Computed values

| Compound | Space group | System | Method | Remark | Result | expt. |
|---|---|---|---|---|---|---|
| Mo1 Nb1 | Cmmm, no. 65 | - | DFT-r2SCAN | - | lowest q = 0 optical phonon frequency ν_opt (minus sign if imaginary) 197.5 cm^-1 | - |
| MgZnSn2Sb4 | I-4 | - | MACE-MPA-0 (machine-learned potential) | - | bulk modulus 43 GPa | - |
| Hf5TiN6 | P4/mmm | +1% uniaxial strain along [100] | AM05 | - | volume per atom 11.2 A^3/atom | - |
| CoAl (cobalt aluminide) | Cm, no. 8 | +2% biaxial strain in the (010) plane | DFT-PBEsol | - | D(E) averaged from about 0.2 eV below to about 0.2 eV above EF 0.864 states/eV per atom; near-EF spin polarization -29.45 %; largest local spin magnetic moment μ_spin 0.702 Bohr magnetons; average in-plane normal stress (+ tensile, − compressive) 5.852 GPa | - |
| Ag1 Cl1 Ni1 Sb1 | R3m, no. 160 | - | SevenNet-0 (machine-learned potential) | doubtful: it relaxed to a cell whose proportions differ from the given one's by over 8% | lowest q = 0 optical phonon frequency ν_opt (minus sign if imaginary) 15.46 cm^-1 | - |
| B2 Ba1 S4 | Cc, no. 9 | +1.2% biaxial strain in the (100) plane | HSE06@PBE | - | calculated bandgap energy 3.64 eV | - |
| N8 Si3 Zr3 | R3̄m, no. 166 | +1.5% uniaxial strain along [11-20] | DFT-PBEsol | - | electron effective mass m* 0.49 mₑ | - |
| ordered SnS₁.₅Se₀.₅ | P3m1, no. 156 | at 1 GPa | PBE+D3(BJ) | doubtful | mean electronic dielectric constant ε∞ 9.717 | - |
| ZrSn3S4Se4 | P3m1 | -1.2% biaxial strain in the (0001) plane | PBE+D3(BJ) | - | ΔE vs. the undeformed cell 3.273 meV per atom; average in-plane normal stress (+ tensile, − compressive) -1.721 GPa | - |
| Ca1 O4 Zn3 | Amm2, no. 38 | +2% biaxial strain in the (010) plane, other dimensions held | DFT (LDA) | doubtful | hole conductivity effective mass (directional harmonic mean) 0.724 mₑ | - |
| Cu3 Ru5 | Im3̄m, no. 229 | at 6 GPa | DFT-PBEsol | - | volume per atom 12.6 A^3/atom | - |
| CaLi2 | Imma | - | WC | - | D(E) averaged from about 0.2 eV below to about 0.2 eV above EF 0.668 states/eV per atom | - |
| Na6PBi | P-6m2 | +2.25% biaxial strain in the (0001) plane | DFT-r2SCAN | - | volume per atom 27.8 A^3/atom | - |
| hcp Rh | P63/mmc | - | GFN1-xTB (tight binding) | - | volume per atom 14.4 A^3/atom | Rh (Fm-3m): volume = 13.75 Å³/atom (diffraction) |
| NbTi | Pm-3m | - | DFT-PBEsol | - | volume per atom 16.7 A^3/atom | - |
| ordered SnPbS₀.₅Se₁.₅ | Pm, no. 6 | at 2 GPa | rev-vdW-DF2 | - | hole conductivity effective mass (directional harmonic mean) 0.200 mₑ | - |